DFT results

Q: What does r²SCAN give for CdSnPbCl6 in P312, #149 (remark: doubtful)?
A: The hole mass (harmonic mean over directions) is 0.908 m_e.

Task: estimate the GGA-PBEsol result for CoRuAl2 in P4/mmm.
Answer: resistivity times mean free path, ρλ (in the basal plane) 9.531 10⁻¹⁶ Ω m², resistivity times mean free path, ρλ (along c) 10.30 10⁻¹⁶ Ω m², Poisson's ratio (Hill average) 0.258, longitudinal speed of sound in a polycrystal 7.062 km/s, transverse speed of sound in a polycrystal 4.036 km/s and elastic Debye temperature 578.5 K

Task: estimate the PET-OMAD-S (machine-learned potential) result for Pb3TiZr2O9 in Cmmm, #65 (P = 3 GPa).
Answer: volume 13.3 Å³ per atom

Q: What does GGA-PBEsol give for ordered CdSe0.5Te0.5 in R3m, #160?
A: The calculated band gap is 0.15 eV.

Q: What does PET-OMat-S (machine-learned potential) give for Mo3InSe3 in P63/m, #176 (uniaxial strain ∥ [11-20]: +3%)?
A: The energy relative to the unstrained cell is 0.986 meV/atom and the uniaxial stress, positive in tension is 0.469 GPa.

Task: estimate the r²SCAN result for ordered Ge0.5Si0.5O2 in Imm2, #44 (P = 5 GPa).
Answer: mean electron mass 0.60 electron masses

Q: What does GGA-PBE give for A15 Ta3Ge?
A: The volume is 17.3 Å³ per atom.

Task: estimate the optB88-vdW+U result for SnZnO2 in P4mm, #99 (P = 6 GPa).
Answer: mean electron mass 0.40 electron masses

Q: What does GGA-PBE give for ordered W0.5Mo0.5O3 in Amm2, #38 (P = 1.5 GPa)?
A: The volume is 14.3 Å³ per atom.

Q: What does revPBE+SOC give for double perovskite Sr2MgWO6 in I4/m, #87 ((001)-plane biaxial strain: -3%)?
A: The volume is 12.6 Å³ per atom.

Task: estimate the GGA-PBE result for FeB-type TiSi in Pnma (at 6 GPa).
Answer: longest distance from Si to its first shell of neighbours 2.731 Å and change in volume -3.757 %

Q: What does PBE+D3(BJ) give for 1T-PtSe2?
A: The lowest optical phonon at the zone centre (negative if imaginary) is 158.6 cm⁻¹.

Task: estimate the HSE06@PBE result for a sheet of GeSe (+2.4% uniaxial strain along a shortest lattice vector).
Answer: ionization potential 4.58 eV

Q: What does MACE-MPA-0 (machine-learned potential) give for NdB6 in Pm-3m, #221?
A: The energy of formation is -0.49 eV per atom.
Measurements on it find a formation enthalpy of -327 kJ/mol (at 298 K).

Task: estimate the GGA-PBE result for ordered Mg0.5Zn0.5O in P4/mmm, #123.
Answer: lattice constant a 3.040 Å, lattice constant c 4.290 Å, density 5.096 g/cm³ and mean distance to the nearest neighbour 2.145 Å

Q: What does GGA-PBE give for fluorite-type NiSi2?
A: The volume is 13.4 Å³ per atom.
Measurements on NiSi2 (Fm-3m) find a volume of 13.17 Å³/atom (diffraction).